DFT results

At the DD-r2SCANH with spin-orbit coupling level, TlYS2 (space group R-3m) shows a calculated band gap of 2.32 eV. According to DD-r2SCANH, trigonal Sc₂O₂S (space group P-3m1) has a calculated band gap of 3.59 eV. According to hybrid DFT (HSE06), hexagonal CaScAsF₂ (space group P6₃mc) has a calculated band gap of 2.04 eV. According to hybrid DFT (HSE06), orthorhombic Cs₂ZrO₃ (space group Cmcm) has a calculated band gap of 5.42 eV. According to hybrid DFT (HSE06), orthorhombic NiGe₄As₂ (space group Pnma) has a calculated band gap of 0.00 eV. At the DFT (r2SCAN) level, monazite-type NdVO₄ (remark: 4f levels left out) shows a calculated band gap of 3.86 eV. Experiment gives NdVO4 (P21/c) an optical gap of 3.26 eV (monazite, 298 K, metastable phase recovered after pressure release, UV-vis absorption). At the hybrid DFT (HSE06) level, Mo5Si3Te3Se7S6 (space group Pm) shows a calculated band gap of 1.77 eV. At the DFT (r2SCAN) level, tetragonal CuAl₄ (space group I4/mmm) shows a calculated band gap of 0.00 eV. According to hybrid DFT (HSE06), orthorhombic RuOs₃Al₁₂ (space group Amm2) has a calculated band gap of 0.73 eV. At the DFT (r2SCAN) level, HfSnSe4 (space group P4122) shows a calculated band gap of 0.62 eV. At the PBE0 level, PbZrO3 (space group Pbam) shows a calculated band gap of 4.59 eV. At the hybrid DFT (HSE06) level, (NO)(PF6) (space group Cc) shows a calculated band gap of 4.71 eV. According to hybrid DFT (HSE06), hexagonal NaW₂N₃ (space group P6₃/mmc) (remark: without spin-orbit coupling) has a calculated band gap of 0.00 eV. At the DFT (r2SCAN) level, LaNiAsO6 (space group P6322) shows a calculated band gap of 1.75 eV. According to hybrid DFT (HSE06), orthorhombic Os₂Si₃ (space group Pbcn) has a calculated band gap of 1.43 eV. Experiment gives Os2Si3 (Pbcn) a band gap of 2.3 eV (orthorhombic). At the hybrid DFT (HSE06) level, monoclinic SrB₂O₄ (space group C2) shows a calculated band gap of 6.85 eV. At the hybrid DFT (HSE06) level, triclinic Pb₇Bi₄Te₁₃ (space group P-1) shows a calculated band gap of 1.02 eV. According to hybrid DFT (HSE06), orthorhombic Mg₂Zn₂N₂IBr (space group Pbca) has a calculated band gap of 3.48 eV. At the DFT (r2SCAN) level, orthorhombic Fe₂GeN₃ (space group Cmc2₁) shows a calculated band gap of 0.00 eV. According to hybrid DFT (HSE06), tetragonal Sr₂HfO₄ (space group P4₂/ncm) has a calculated band gap of 5.42 eV. At the hybrid DFT (HSE06) level, orthorhombic ScSbS₃ (space group Pnma) shows a calculated band gap of 0.88 eV. According to DFT (r2SCAN), triclinic Ni₅Al₆O₁₄ (space group P-1) has a calculated band gap of 2.38 eV. According to hybrid DFT (HSE06), Mg3Bi2 (space group P42/nmc) (remark: without spin-orbit coupling) has a calculated band gap of 0.58 eV. Measurements on Mg3Bi2 (amorphous) find an optical gap of 0.15 eV (film, possibly lowered by composition fluctuations, optical measurements). According to DFT (r2SCAN), hexagonal KRuO₃ (space group P6₃/mmc) has a calculated band gap of 0.85 eV. According to hybrid DFT (HSE06), CaZn2Sb2 (space group P-3m1) has a calculated band gap of 0.51 eV. Measurements on it find a band gap of 0.26 eV (polycrystal, thermal gap from the Seebeck maximum). According to hybrid DFT (HSE06), pyrite-type CdSe₂ (space group Pa-3) has a calculated band gap of 1.49 eV. At the hybrid DFT (HSE06) level, rhombohedral WTe₇O₂₄ (space group R-3) shows a calculated band gap of 2.99 eV. According to DFT (r2SCAN), triclinic Cs₆K₄Pd₃Pt₂C₁₀ (space group P1) has a calculated band gap of 1.62 eV. According to hybrid DFT (HSE06), tetragonal BaPdF₄ (space group P4₂/mmc) has a calculated band gap of 2.84 eV. At the DFT (r2SCAN) level, cubic Lu₃MgAs₃Te (space group I-43m) (remark: without spin-orbit coupling) shows a calculated band gap of 0.00 eV. At the r2SCAN+rVV10 level, orthorhombic InS (space group Pnnm) shows a calculated band gap of 1.45 eV. In the lab, InS (Pnnm) shows a band gap of 2.07 eV (orthorhombic, 4.2 K). At the hybrid DFT (HSE06) level, BaMn2OTe2 (space group Pmmn) shows a calculated band gap of 2.91 eV.